First-principles data

Compound; Symmetry; System; measured; Functional; Remark; Result
PbSiCSn; P3m1; -; -; rVV10; -; calculated band gap 0.00 eV
Ta₂VC₃; No. 139; -0.75% biaxial strain in the (001) plane; -; r2SCAN meta-GGA; -; "DOS within ~0.2 eV of E_F 0.368 states/eV per atom; strain-induced change in total energy 3.092 meV atom⁻¹; avg. in-plane stress (+ = tension) -6.365 GPa"
hcp Mg; P63/mmc; -2.4% biaxial strain in the (11-20) plane; unstrained Mg (hcp, P63/mmc): highest zone-centre phonon 7.23 THz (290 K, Γ3+ mode, from force-constant fit to measured phonon data); MEAM (force field); without LO-TO splitting; highest Γ-point phonon frequency 269 cm^-1
ZrTiO₄; No. 4; -; ZrTiO4 (alloy, Pbcn): band gap 3.65 eV (diffuse reflectance at room temperature); r²SCANh; -; calculated band gap 3.79 eV